{"compound": "Cd₂HgZn₂S₅ (11-20)", "space_group": "R3m", "system": "4.0 Å film", "method": "HSE03", "calculated minimum vertical band gap [eV]": 2.872}
{"compound": "rutile-type silicon dioxide (100)", "system": "6.3 Å film", "experimental value": "bulk SiO2 (P42/mnm): optical gap 8.75 eV (single crystal, 290 K, optical absorption threshold)", "method": "HSE06@PBE", "calculated minimum vertical band gap [eV]": 6.670}
{"compound": "HgCd₂S₂Se (11-20)", "space_group": "P3m1", "system": "6.3 Å film", "method": "HSE06 hybrid DFT", "calculated minimum vertical band gap [eV]": 2.279}
{"compound": "CdHgSSe", "space_group": "P3m1", "system": "(11-20) surface, 4.3 Å film", "method": "GGA-PBEsol", "calculated minimum vertical band gap [eV]": 1.802}
{"compound": "LuInO3", "space_group": "C2/m", "system": "(100) surface, 11.7 Å film", "method": "GGA-PBE", "calculated minimum vertical band gap [eV]": 2.217}
{"compound": "CdZnO2", "space_group": "P3m1", "method": "PBE+D3(BJ)", "remark": "doubtful: the gap is so narrow that the bands may be crossed or inverted", "calculated minimum vertical band gap [eV]": 0.024}
{"compound": "BiSbTe₃", "space_group": "R3m", "method": "PBEsol+D3", "remark": "doubtful: the gap is so narrow that the bands may be crossed or inverted", "calculated minimum vertical band gap [eV]": 0.039}
{"compound": "ZnSiCS (11-20)", "space_group": "R3m", "system": "8.2 Å film", "method": "GGA-PBEsol", "calculated minimum vertical band gap [eV]": 0.958}
{"compound": "LiSi₂N₃", "system": "slab model of the (110) surface, about 9 Å thick (on the ordered crystal's own axes), with Cu for the outermost Li", "method": "WC", "calculated minimum vertical band gap [eV]": 2.570}
{"compound": "CsCl", "system": "(001) film, about 14 Å thick, with Rb for the outermost Cs", "method": "HSE06 hybrid DFT", "calculated minimum vertical band gap [eV]": 5.902}
{"compound": "cesium hexafluorobismuthate", "system": "slab model of the (11-20) surface, about 8 Å thick", "method": "HSE06@PBE", "calculated minimum vertical band gap [eV]": 5.584}
{"compound": "LaSi2NbO8", "space_group": "I-4m2", "system": "(100) surface, 7.0 Å film", "method": "PBE0@PBE", "calculated minimum vertical band gap [eV]": 5.272}
{"compound": "ordered Zr₀.₅Ti₀.₅O₂ (001)", "space_group": "C2/m", "system": "14.5 Å film", "experimental value": "bulk Zr0.5Ti0.5O2 (alloy, Pbcn): band gap 3.65 eV (diffuse reflectance at room temperature)", "method": "GGA-PBEsol", "calculated minimum vertical band gap [eV]": 3.219}
{"compound": "delafossite CuGaO2", "space_group": "R-3m", "experimental value": "CuGaO2 (Pna21): band gap 1.47 eV (powder, diffuse reflectance absorption edge)", "method": "DFT-LDA", "calculated minimum vertical band gap [eV]": 1.729}
{"compound": "tantala", "space_group": "Cmmm", "experimental value": "Ta2O5 (Amm2): band gap 4.0 eV (powder, diffuse reflectance)", "method": "HSE06 hybrid DFT", "calculated minimum vertical band gap [eV]": 4.201}
{"compound": "ordered Ga₀.₅Al₀.₅Te", "space_group": "P3m1", "system": "isolated sheet, 1 layer", "method": "HSE06@PBE", "calculated minimum vertical band gap [eV]": 2.939}
{"compound": "rubidium auride (110)", "space_group": "Pm-3m", "system": "17.8 Å film", "method": "vdW-DF-C09", "remark": "doubtful: the gap is so narrow that the bands may be crossed or inverted", "calculated minimum vertical band gap [eV]": 0.087}
{"compound": "HfSiO4", "space_group": "Pmn21", "system": "(100) surface, 7.5 Å film", "method": "HSE06@PBE", "calculated minimum vertical band gap [eV]": 5.157}
{"compound": "aluminum arsenide", "system": "slab model of the (10-10) surface, about 14 Å thick", "method": "GGA-PBE", "calculated minimum vertical band gap [eV]": 1.710}
{"compound": "Mg4SSe3", "space_group": "P-6m2", "method": "GGA-PBEsol", "calculated minimum vertical band gap [eV]": 2.172}
{"compound": "InGaPSb (11-20)", "space_group": "P3m1", "system": "8.4 Å film", "method": "GGA-PBE", "calculated minimum vertical band gap [eV]": 1.053}
{"compound": "lithium gallium sulfide (11-20)", "space_group": "P3m1", "system": "3.8 Å film", "experimental value": "bulk LiGaS2 (orthorhombic Pna21): band gap 4.15 eV (single crystal, optical absorption)", "method": "PBE0@PBE", "calculated minimum vertical band gap [eV]": 5.074}
{"compound": "α-PbO2-type germania (001)", "system": "4.8 Å film", "experimental value": "bulk GeO2 (rutile, P42/mnm): band gap 4.68 eV (10 K, optical absorption)", "method": "GGA-PBEsol", "calculated minimum vertical band gap [eV]": 2.829}
{"compound": "GaAlAsSb (11-20)", "space_group": "P3m1", "system": "6.3 Å film", "method": "HSE06 hybrid DFT", "calculated minimum vertical band gap [eV]": 1.519}